With mBJ, we obtain for Sr₂TiSnO₆ (I4/m, tetragonal) (lattice parameters set to Sr₂HfSnO₆ values) an electron effective mass of 0.52 m_0.

Calculations on OsPSb (Pmn2₁, orthorhombic) with HSE06@PBE yield a computed smallest direct gap of 1.543 eV.

With EAM (force field), we obtain for Pt2Cu3 (I4/mmm) a VRH shear modulus G of 51.59 GPa, a Young's modulus (Voigt–Reuss–Hill average) of 139.1 GPa, an elastic stiffness constant C11 of 216.5 GPa, an elastic stiffness constant C12 of 101.2 GPa, an elastic stiffness constant C13 of 136.8 GPa and an elastic stiffness constant C33 of 186.7 GPa.

With PET-OMat-S (machine-learned potential), we obtain for In₇GaPSb₇ (Cm, monoclinic) an E_f of -0.11 eV per atom.

Calculations on SnSi₂Ge₃ (P3m1, trigonal) with GFN1-xTB (tight binding) yield a VRH shear modulus G of 29.15 GPa, a Young's modulus (Voigt–Reuss–Hill average) of 76.68 GPa, an elastic stiffness constant C11 of 110.8 GPa, an elastic stiffness constant C12 of 50.00 GPa, an elastic stiffness constant C13 of 41.27 GPa and an elastic stiffness constant C33 of 137.0 GPa.

With PET-OMat-S (machine-learned potential), we obtain for CdFeOS (R3m, rhombohedral) (-0.5% strain applied along the [0001] axis) (remark: doubtful: it relaxed to a cell whose proportions differ from the given one's by over 8%) an energy difference ΔE with respect to the unstrained lattice of 0.167 meV atom⁻¹ and a σ_uniaxial (tensile > 0) of -0.643 GPa.

With DFT-PBE, we obtain for Zn₆S₅Te (P3m1, trigonal) a mean atomic volume of 21.6 Å³/atom.

Calculations on NaInTe₂ (I4/mcm, tetragonal) (under 0.5 GPa pressure) with DFT-PBEsol yield a hole effective mass (harmonic mean over directions) of 0.446 m_0.

With PET-OMAD-S (machine-learned potential), we obtain for In₂GaAl₄N₇ (Imm2, orthorhombic) a compression modulus of 172 GPa.

With MACE-MPA-0 (machine-learned potential), we obtain for K₃CO₃F (R3̄c, rhombohedral) ((101̄0) in-plane biaxial strain of -2%) a mean atomic volume of 16.8 Å³/atom. Experimentally, unstrained K3CO3F (R-3c) has a volume of 16.27 Å³/atom (diffraction).

Calculations on BaPbZr₂O₆ (Amm2, orthorhombic) with DFT-PBE yield a computed smallest direct gap of 3.769 eV.

Calculations on ZrSiC2 (R3m) (+1.2% biaxial strain in the (0001) plane) with DFT-PBEsol yield a computed Eg of 1.00 eV.

With Tersoff (force field), we obtain for ordered Ge₀.₂₅Si₀.₇₅ (P3m1, trigonal) (-0.8% strain applied along the [0001] axis) a mean atomic volume of 20.5 Å³/atom.

With DFT-PBEsol, we obtain for ordered In₀.₅Al₀.₅Sb (P3m1, trigonal) (-0.75% strain applied along the [112̄0] axis) a mean atomic volume of 31.7 Å³/atom.

With DFT-r2SCAN, we obtain for ZrMoN₂ (P3̄m1, trigonal) an E_f of -0.94 eV per atom.

Calculations on Tl₂Ga₂SeTe₃ (Fmm2, orthorhombic) ((100) in-plane biaxial strain of +2%) with DFT (LDA) yield a mean atomic volume of 28.8 Å³/atom.